Fe3Pt2Pd in P4/mmm, (101) surface, 10.4 Å film
functional: hybrid DFT (HSE06)
remark: doubtful: it includes the strain energy of another functional's geometry
specific surface energy: 1.92 J/m2

CuHg2GaTe3S in Cm
functional: r2SCANh
calculated band gap E_g: 0.49 eV

epsilon-indium monoselenide, Mg atom occupying a Se lattice site (MgSe) (site 1 of 2), substitution level 1/16
functional: DFT (r2SCAN)
calculated largest gap near E_F: 0.481 eV
calculated energy gap between occupied and unoccupied states: 0.000 eV
measured: undoped InSe (P-6m2): band gap 1.31 eV (4 K, near-band-edge photoluminescence peak)

GaAlTe3 in Cc
functional: DFT (r2SCAN)
m_e*: 0.24 m_e

VMnGa in I4mm, neutral Ga monovacancy (v_Ga), 27-atom cell, μ_i = μ_i(pure element)
functional: mBEEF
remark: doubtful: it includes the strain energy of another functional's geometry
ΔE_f: 2.59 eV

Hf6TiN7 in R-3m, O atom occupying a N lattice site (ON) (site 2 of 4), 14.3% O substitution
functional: r2SCAN-L
N(E) within ~0.4 eV of E_F: 0.348 states/eV per atom

Ag2SbF8 in C2/m
functional: PBEsol+D3(BJ)
N(E) within ~0.4 eV of E_F: 0.241 states/eV per atom

gamma-tellurium dioxide
functional: DFT (PBEsol)
ΔH_f: -1.05 eV per atom
measured: TeO2 (P41212): formation enthalpy -77.3 kcal/mol (298 K)

Sn2Ge3C(100) slab in Imm2, t_film = 5.8 Å
functional: DFT (r2SCAN)
mean nearest-neighbor separation: 2.197 Å
slab thickness d between the centres of the outermost atoms: 4.508 Å
smallest interatomic separation: 1.920 Å

RbMoPO5Cl in P4/nmm, (100) surface, 12.9 Å film
functional: hybrid DFT (HSE06)
calculated band gap E_g: 2.64 eV

AuCu2Sn3 in P63/mmc, neutral Au-on-Cu antisite defect (AuCu), 36-atom cell, μ_i = μ_i(pure element)
functional: vdW-DF2
remark: doubtful: it includes the strain energy of another functional's geometry
ΔE_f: 0.73 eV

Cd2Hg2S3Te in Pm, neutral Te-on-S antisite (site 2 of 3), 32-atom cell, from the pure elements
functional: DFT (PBEsol)
ΔE_f: 0.44 eV

RbMnVCl6(11-20) slab in P312, t_film = 9.5 Å
functional: DFT (PBEsol)
remark: doubtful: the cells may differ in a second way, such as a distortion that only some of them made, so their differences needn't come from the stated change
ionisation energy: 5.41 eV

VPd9Sn2 in P4/mmm, Si substituting for Sn, 1 in 4
functional: r2SCAN+D3(BJ)-ATM
N(E) within ~0.4 eV of E_F: 0.487 states/eV per atom
near-E_F spin polarization: 33.40 %
max. atomic spin moment m_s: 1.643 μB

Nb2WTiO8(100) slab in Cmmm, t_film = 10.2 Å
functional: DFT (r2SCAN)
mean nearest-neighbor separation: 1.938 Å
slab thickness d between the centres of the outermost atoms: 9.351 Å
smallest interatomic separation: 1.811 Å

Co6Ga2Al4ZnIn in C2/m
functional: DFT (r2SCAN)
magnetic moment per atom: 0.14 Bohr magnetons per atom

Pt5Ag6 in Cm
functional: HSE12s
N(E) within ~0.4 eV of E_F: 0.346 states/eV per atom

Hf4CN3(10-10) slab in P-3m1, t_film = 8.2 Å
functional: DFT (r2SCAN)
N(E) within ~0.2 eV of E_F: 0.375 states/eV per atom

Ba3TiFe2O9 in P-3m1
functional: DFT (r2SCAN)
calculated energy gap between occupied and unoccupied states: 0.000 eV

CsAuCdSe2 in C2/m, neutral Cd-on-Au antisite, 30-atom cell, from the pure elements
functional: MACE-MPA-0 (machine-learned potential)
ΔE_f: 0.16 eV

Ca3Au4Zn2In2 in P-3m1, neutral Au interstitial (Au_i), calculated in a cell of 33 atoms
functional: DFT (PBEsol)
largest displacement magnitude among host-lattice atoms: 0.089 Å

Ca2Nb3O8 in C2/m, Bi substituting for Nb (site 2 of 2), 1 in 6
functional: DFT (PBEsol)
ΔE_sub: 3.91 eV

LaCuO3(010) slab in Ama2, t_film = 12.7 Å
functional: r2SCAN+rVV10
electron affinity: 3.99 eV

LiCd2GaSe4 in I-4, Pb atom occupying a Li lattice site (PbLi), substitution level 1/4
functional: DFT (r2SCAN)
ΔE_sub: 3.42 eV